## Rb4ZnCdPbSn (space group Cm)
DFT-HSE06 results
volume: 42 Å³ per atom

## Cr₃N (space group P6₃22)
mBEEF results
density of states within about 0.4 eV of the Fermi level: 0.951 states/eV per atom

## ordered Sr₀.₅Ca₀.₅AuBi (space group P3m1), superlattice period 1 + 1
WC results
remark: doubtful: it includes the strain energy of another functional's geometry
formation energy: -0.7 eV per atom

## ordered AgZn₀.₅Cd₀.₅In₀.₅Ga₀.₅ (space group Pm), superlattice period 2 + 2
HSEsol results
calculated band gap: 0.0 eV

## Ta3Pt (space group Pm-3n)
DFT-PBEsol results
density of states within about 0.4 eV of the Fermi level: 0.979 states/eV per atom

## Pt₂Mg₃Ag₃ (space group R3̄m), superlattice period 2 + 2
DFT-r2SCAN results
reflectance at 589 nm: 73.65 %
refractive index at 589 nm: 1.230
extinction coefficient at 589 nm: 3.701
refractive index at 193 nm: 1.036
extinction coefficient at 193 nm: 1.424

## ScInN2 (space group P-421m), 2 + 2 superlattice
DFT-HSE06 results
median energy of the optical transitions: 7.208 eV

## NaSbSe2 (space group R-3m)
RPA@r2SCAN results
formation energy: -0.7 eV per atom

## MgMoN₂ (space group P6₃/mmc)
DFT-r2SCAN results
volume: 10 Å³ per atom
expt.: volume 9.68 Å³/atom (298 K, diffraction)

## In₄HgSeTeS (space group Pm), superlattice period 2 + 2
PET-MAD-S 1.6 (machine-learned potential) results
formation energy: -0.4 eV per atom

## TaPd2Ni (space group I4/mmm)
SevenNet-0 (machine-learned potential) results
bulk modulus: 197 GPa

## La₂CoPdGe₄Si₂ (space group P4mm), superlattice period 1 + 1
DFT-r2SCAN results
density of states within about 0.4 eV of the Fermi level: 0.329 states/eV per atom

## ordered AlSb₀.₅As₀.₅ (space group P6̄m2), superlattice period 3 + 3
DFT-PBEsol results
density of states within about 0.4 eV of the Fermi level: 0.340 states/eV per atom
shear modulus (Hill average): 28.01 GPa
Young's modulus (Hill average): 74.83 GPa
Poisson's ratio (Hill average): 0.336
longitudinal speed of sound in a polycrystal: 4.731 km/s
transverse speed of sound in a polycrystal: 2.352 km/s

## ordered HfSnSSe₂.₅Te₀.₅ (space group P3m1), superlattice period 2 + 2
r2SCAN+D3(BJ) results
formation energy: -1.0 eV per atom

## MgAg₂SnTe₄ (space group P4̄2m)
PET-MAD-S 1.6 (machine-learned potential) results
volume: 34 Å³ per atom

## La₂CoNi (space group P6̄m2), superlattice period 4 + 4
MACE-MPA-0 (machine-learned potential) results
formation energy: -0.2 eV per atom